First-principles data

LaSc2Zr (R3m, #160) by DFT-r2SCAN => field gradient Vzz (La) -14.5 ×10²¹ V/m², field gradient's asymmetry (La) 0.00, quadrupole coupling size (La) 72.5 MHz, highest NQR line (La) 15.5 MHz, field gradient Vzz (Zr) 10.6 ×10²¹ V/m², field gradient's asymmetry (Zr) 0.00
BaGeOF4 (Pbcm, #57), interstitial oxygen by r2SCAN with HSE06 band edges => transition level above valence band (+2/+1) 0.12 eV
SrPd3AgAu (P-6m2, #187) by DFT-r2SCAN => quadrupole coupling size (Au) 331 MHz, highest NQR line (Au) 165 MHz
MnAl3 (Pmmn, #59) by r2SCAN + SOC => magnetic anisotropy constant 0.034 MJ/m³, magnetic anisotropy energy 0.012 meV per magnetic atom
sulphotsumoite (Bi3Te2S), n-type carriers by HSE06 + SOC => Seebeck coefficient at 600 K (doping 1e+18 per cm³) 22 μV/K, Seebeck coefficient at 600 K (doping 1e+19 per cm³) 16 μV/K, Seebeck coefficient at 600 K (doping 1e+21 per cm³) -52 μV/K
BaSi4O9 (P321), interstitial O by r2SCAN with HSE06 band edges => transition level below conduction band (-1/-2) 1.89 eV
HfAu4 (I4/m, #87) by DFT-r2SCAN => field gradient Vzz (Au) -4.54 ×10²¹ V/m², field gradient's asymmetry (Au) 0.49
MnThBr6 (P-31m) by r2SCAN + SOC => orbital moments (spins along [0.04 0.04 1], Mn) 0.014 μB, orbital moments (spins along [1 1 −0.04], Mn) 0.015 μB
Y5Au2 (C2/c, #15), 197Au Mössbauer parameters by DFT-r2SCAN => quadrupole splitting (Au) 2.25 mm/s, field gradient Vzz (Au) 19.2 ×10²¹ V/m², field gradient's asymmetry (Au) 0.81
delafossite CuRhO2 (R-3m) by GW (G₀W₀@r2SCAN) => calculated band gap 1.81 eV; vs lab value: band gap = 1.9 eV (3-layer polytype, powder, absorption edge in diffuse reflectance)
amorphous Ni60Zr29Ti11 (at.%) by DFT-r2SCAN (remark: a learned potential made the glass; the density missed its lab check) => mean coordination by solid-angle shells 12.010, mean bond length by solid-angle shells 2.73 Å
Ca (110)/CsPbF3 (110) stack by r2SCAN+rVV10 with HSE06 band edges (remark: this method failed a lab check: a barrier's change between two metals on one substrate) => electron barrier 0.48 eV